MgNi2In4 (space group R-3m) by r2SCAN meta-GGA → formation energy -0.13 eV atom⁻¹
EuMgBi2 (space group Fmmm) by r2SCAN meta-GGA → total magnetic moment per atom 1.73 μ_B/atom
Ti3V2C5 (space group C2/m), (010) face, 8.4 Å thin film by r2SCAN+rVV10 → surface energy 1.81 J m⁻²
Y3Sc3In2N8 (space group Pm), Hg-for-In substitution (site 1 of 2), 1-in-4 replacement by HSE06 hybrid DFT (remark: doubtful) → net spin magnetisation per cell 0.500 μB, largest single-site spin moment (m_max) 0.072 μB
Cr2AgS4 (space group C2/m) by r2SCAN meta-GGA → formation energy -0.77 eV atom⁻¹
Sr2CeO4 (space group Pbam), (010) surface, 15.4 Å film by HISS+SOC → electron affinity (EA) 0.97 eV
Ti4MoNi (space group P4/mmm), neutral Ni-site vacancy, cell size N_atoms = 24 by DFT (PBEsol) → average DOS within approximately ±0.4 eV of the Fermi level 1.440 states/eV per atom
RuPt (space group P4/nmm), Ni-for-Pt substitution, 1-in-16 replacement by r2SCAN meta-GGA → substitutional energy 0.28 eV
BaNi4Au8 (space group I4/mmm), neutral interstitial B atom, vs. pure elements, 26 atoms/cell by MACE-MPA-0 (machine-learned potential) → formation energy 0.75 eV
HgBi2 (space group P-3m1) by r2SCAN meta-GGA → atomic volume 33.9 Å³/atom
K5AuO2Te (space group P4/mmm), neutral Te-on-Au antisite defect, vs. pure elements, 36 atoms/cell by r2SCAN meta-GGA → formation energy 0.02 eV
CsPdCl3 (space group Ibam), Au-for-Pd substitution, 1-in-8 replacement by DFT (PBEsol) → calculated width of the largest electronic gap close to E_F 0.644 eV, calculated occupied-unoccupied gap 0.406 eV
LiInI4O12 (space group P-1), 2D slab, 2L by optB88-vdW → calculated E_gap 3.23 eV [experiment: bulk LiInI4O12 (P-1): band gap 4.27 eV (optical diffuse reflectance)]
ordered Sn0.25Si0.75O2 (space group C2), neutral O-site vacancy (site 1 of 4), cell size N_atoms = 24 by r2SCAN meta-GGA → average outward relaxation of the first-neighbor shell around the defect -0.317 angstrom, largest host-atom relaxation distance 0.761 angstrom
CoCu2Al4 (space group R-3m) by SevenNet-0 (machine-learned potential) → G_Hill 37.17 GPa, Hill Young's modulus E_H 101.1 GPa, stiffness matrix element C11 151.8 GPa, stiffness matrix element C12 91.74 GPa, stiffness matrix element C13 95.76 GPa, stiffness matrix element C33 232.7 GPa
BaAu2Sn (space group R-3m), Cd-for-Au substitution, 1-in-16 replacement by PET-OMAD-S (machine-learned potential) → substitutional energy 0.37 eV
ScSiSe3, 2D slab by HISS → electron affinity (EA) 4.52 eV
Ti3Sn2N5 (space group C2/m), (100) face, 20.0 Å thin film by DFT (PBEsol) → surface energy -0.94 J m⁻²
Sr2Ag4Te3S (space group Amm2) by DFT-LDA → conduction-band effective mass 0.09 m_e
Sr2CaI6, 2D slab by HISS → calculated width of the largest electronic gap close to E_F 5.714 eV, calculated occupied-unoccupied gap 5.714 eV
delafossite AgAlO2 (space group R-3m), Cr substituting for Ag, 25% Cr by r2SCAN meta-GGA → a-axis length 2.878 angstrom, unit-cell edge length c 18.29 angstrom, average distance from the impurity site to the 2 nearest atoms 2.029 angstrom, ΔV_atom/V_atom -0.686 %
MgScRhPt (space group F-43m), neutral Pt vacancy, 32-atom cell by r2SCAN meta-GGA → average DOS within approximately ±0.4 eV of the Fermi level 0.433 states/eV per atom
ordered WS1.5Se0.5 (space group Cm), 2D slab, 2L by HSE06@PBE (remark: doubtful) → electron affinity (EA) 4.06 eV
Ba4Cu8Te5Se3 (space group Pm) by MACE-MPA-0 (machine-learned potential) → transverse elastic wave velocity in the polycrystal 1.768 km/s, elastic-constant Debye temperature T_D 201.5 K
CsS3 (space group P-1), (010) face, 9.1 Å thin film by DFT (PBEsol) → surface energy 0.10 J m⁻²
Rb2LiAlF6 (space group P-3m1), (11-20) face, 5.9 Å thin film by r2SCAN meta-GGA → electron affinity (EA) 0.90 eV
Al2BP2As (space group I-4m2), (100) surface, 7.3 Å film by r2SCAN meta-GGA → average nearest-neighbor distance 2.181 angstrom, slab thickness between the outermost nuclei 6.010 angstrom, shortest interatomic distance 1.927 angstrom
2H-stannic sulfide (space group P-3m1), Pt-for-Sn substitution, 1-in-9 replacement by r2SCAN+D3(BJ) → substitutional energy 0.02 eV
ordered Ca2NBr0.5I0.5 (space group R-3m), Te-for-Br substitution, 1-in-4 replacement by r2SCAN meta-GGA → a-axis length 3.772 angstrom, unit-cell edge length c 42.54 angstrom, average distance from the impurity site to the 6 nearest atoms 3.106 angstrom, ΔV_atom/V_atom 1.339 %
BaSrRhH5 (space group Imm2) by mTASK → calculated E_gap 1.56 eV
C15 TiCo2, Sb-for-Ti substitution, 1-in-16 replacement by DFT-LDA (remark: doubtful: it includes the strain energy of another functional's geometry) → substitutional energy 1.11 eV
Mg24CSe23 (space group R3) by HSE06 hybrid DFT → calculated width of the largest electronic gap close to E_F 1.457 eV, calculated occupied-unoccupied gap 0.000 eV, largest single-site spin moment (m_max) 1.222 μB